[PET-OMat-S (machine-learned potential)] rhombohedral K5AuSb2 (R-3m): volume = 38.0 A^3/atom
[CHGNet 0.3.0 (machine-learned potential)] orthorhombic CoNiAs2 (Pnnm): volume = 14.2 A^3/atom
[PBE] monoclinic InGaAl4B2P8 (Pm): volume = 18.9 A^3/atom
[PET-MAD-S 1.6 (machine-learned potential)] tetragonal K3NaGa6 (I4mm): volume = 26.1 A^3/atom
[PBEsol] hexagonal SiGeO4 (P63mc): volume = 19.3 A^3/atom
[WC] tetragonal cadmium gallium selenide (P-42m): volume = 25.4 A^3/atom [experiment: CdGa2Se4 (I-4): volume 25.28 Å³/atom (diffraction)]
[MACE-MPA-0 (machine-learned potential)] orthorhombic Co4HfZrSi4 (Cmmm): volume = 13.5 A^3/atom
[PBEsol] tetragonal SiGe3 (P-4m2): volume = 22.2 A^3/atom
[PBE] orthorhombic SnGeF4 (C2221): volume = 19.3 A^3/atom
[LDA] CdZn5S6 (P3m1): volume = 19.4 A^3/atom
[LDA] vacancy-ordered double perovskite Cs2PtCl6 (Fm-3m): volume = 26.7 A^3/atom [experiment: volume 29.35 Å³/atom (diffraction)]
[MACE-MPA-0 (machine-learned potential)] fluorite-type AuGa2: volume = 19.9 A^3/atom [experiment: volume 18.57 Å³/atom (diffraction)]